HSE06 run on K2TlBiCl6 in P21/c finished: calculated band gap = 3.67 eV
r²SCAN+rVV10 run on CuO in P42/mmc finished: largest atomic moment = 0.58 μB, magnetisation = 0.00 T, lead of parallel spins over the best other order = -39 meV per magnetic atom [measured: CuO (C2/c): ordered moment 0.64 μB (for Cu)]
r2SCAN run on Na4CO4 in I-42m finished: magnetic moment = 0.00 μB/atom
r2SCAN run on NaNpO2(BO3) in P63/mmc finished: density = 6.10 g/cm³, energy above competing phases = 65 meV/atom, cohesive energy = 5.92 eV/atom
r2SCAN run on hexagonal barium zirconium oxide in P6₃/mmc finished: density = 5.77 g/cm³, energy above competing phases = 145 meV/atom, cohesive energy = 6.70 eV/atom [measured: BaZrO3 (perovskite type, Pm-3m): density 6.232 g/cm³ (X-ray cell volume)]
r2SCAN run on orthorhombic silver aluminum ditelluride in Pna2₁ finished: magnetic moment = 0.00 μB/atom
r²SCAN+rVV10 run on rhombohedral Ca₂AsBr in R-3m finished: density = 3.51 g/cm³, cohesive energy = 4.05 eV/atom
r2SCAN run on orthorhombic CaLuTa₂N₄ in Pnnm finished: density = 11.23 g/cm³, energy above competing phases = 24 meV/atom, cohesive energy = 6.75 eV/atom, states at Fermi level = 0.28 per eV per atom
r2SCAN run on orthorhombic Ca₃La₃Sb₄ in Cmmm finished: largest atomic moment = 0.10 μB, magnetisation = 0.04 T, size of the spin polarisation at Fermi level = 11 %, lead of parallel spins over the best other order = 168 meV per magnetic atom
r²SCANh run on orthorhombic CsNaMoO₄ in Pna2₁ finished: calculated band gap = 5.99 eV
r2SCAN run on NiSiP2 in Immm finished: volume = 15.0 Å³/atom
r²SCANh run on orthorhombic Mg₂NiO₂(BO₃) in Pbam finished: band gap by r2SCANh = 1.65 eV, excess of the least direct gap over the band gap by r2SCANh = 0.14 eV